| Compound | Symmetry | System | Method | Remark | Ionization energy [eV] | experiment |
|---|---|---|---|---|---|---|
| tungstenite (WS2) | P63/mmc | nanosheet, 5-layer slab | PBE0@PBE | - | 5.73 | WS2 (R3m): ionisation energy = 5.74 eV (film, 1 layer) |
| PtS2 | P-3m1 | sheet, 1 layer | PBE+D3(BJ) | - | 6.36 | - |
| Bi2 S1 Sb2 Se2 Te3 | - | nanosheet | RPBE+D3 | doubtful | 5.22 | - |
| CaCl2 | Fm-3m | (311) surface, 10.0 Å film | HSE06@PBE | - | 8.97 | - |
| beta-Si3N4(0001) slab | - | 4.4 Å thick film | DFT-PBEsol | - | 5.91 | - |
| Ga3PSb2 | Imm2 | (100) surface, 8.3 Å film | DFT (r2SCAN) | - | 5.00 | - |
| MoSTe | R3m | sheet, 1 layer | hybrid DFT (HSE06) | doubtful | 6.27 | - |
| Ga1 In2 P3(11-20) slab | P3m1 | 10.1 Å thick film | DFT-PBEsol | - | 5.24 | - |
| Ga1 Sb3 Se2 Te4 | Cm | nanosheet, 2-layer slab | PBE+D3(BJ) | doubtful | 4.60 | - |
| Cs2 F6 Pd1(110) slab | Fm-3m | 12.6 Å thick film | DFT-PBEsol | - | 7.12 | - |
| rutile GeO2 | P42/mnm | (001) surface, 7.2 Å film | DFT-PBEsol | - | 7.00 | - |
| Mg1 O2 Zn1(010) slab | Pmmn | 8.5 Å thick film | revPBE+D3(BJ) | - | 5.06 | - |
| 3R-MoS2 | R3m | nanosheet, 1L nanosheet | rev-vdW-DF2 | - | 5.96 | MoS2 (2H monolayer, P63/mmc): ionisation energy = 6.02 eV (monolayer, UPS) |
| O5 Ta2(001) slab | C2/m | 10.3 Å thick film | HSE06@PBE | - | 7.44 | - |
| Na1 Sb1 Te2(11-20) slab | R-3m | 10.9 Å thick film | DFT (LDA) | - | 4.78 | - |
| As3 Ga1 In2(100) slab | Imm2 | 8.4 Å thick film | DFT-PBE | - | 4.88 | - |
| SnWO4 | I41md | (110) surface, 9.5 Å film | DFT-PBEsol | doubtful: the cell isn't fully relaxed | 6.20 | - |
| ZnSnCTe | R3m | (11-20) surface, 3.8 Å film | DFT-PBEsol | - | 5.07 | - |
| zinc-blende InP | F-43m | (110) surface, 4.2 Å film | HSE06@PBE | - | 5.81 | ionisation energy = 5.69 eV ((110) face, photoelectric threshold) |
| As2 Ca1 Cd2(11-20) slab | P-3m1 | 6.6 Å thick film | hybrid DFT (HSE06) | - | 4.64 | - |
| Nb1 O4 V1(100) slab | Imm2 | 8.0 Å thick film | r²SCAN+rVV10 | - | 4.74 | - |
| Pb4 Sn1 Te5(11-20) slab | R-3m | 9.1 Å thick film | vdW-DF-C09 | - | 4.72 | - |
| rutile TiO2(001) slab | P42/mnm | 7.4 Å thick film | WC | - | 5.60 | ionisation energy = 7.36 eV (single crystal, (001) face, photoelectron spectroscopy) |
| monoclinic ZrO2(001) slab | - | 7.8 Å thick film | DFT-PBEsol | - | 7.17 | - |
| PbBr2 | R-3m | sheet, 2 layers | DFT (LDA) | - | 7.15 | - |
| wurtzite AlN | P63mc | (10-10) surface, 13.6 Å film | PBE+rVV10L | - | 5.70 | AlN (P63mc): ionisation energy = 9.5 eV (air-exposed epitaxial film, unchanged after sputter and anneal, synchrotron ARUPS) |
| Ba1 S3 Se1(001) slab | P21/m | 13.6 Å thick film | PBE0@PBE | - | 5.91 | - |
| WO2 | P63/mmc | sheet, 3 layers | DFT (LDA) | - | 6.46 | - |
| Mo1 S1 Te3 W1 | Pmc21 | nanosheet, 2-layer slab | rev-vdW-DF2 | doubtful | 4.46 | - |
| W2Mo2S5Se3 | Cm | sheet, 2 layers | r²SCAN+D3(BJ) | doubtful | 5.18 | - |
| N1 Sb1 | - | nanosheet | DFT-PBEsol | - | 4.92 | - |
| Cs2 O1 | - | thin (11-20)-oriented layer, thickness ≈ 8 Å | DFT-PBE | - | 2.03 | - |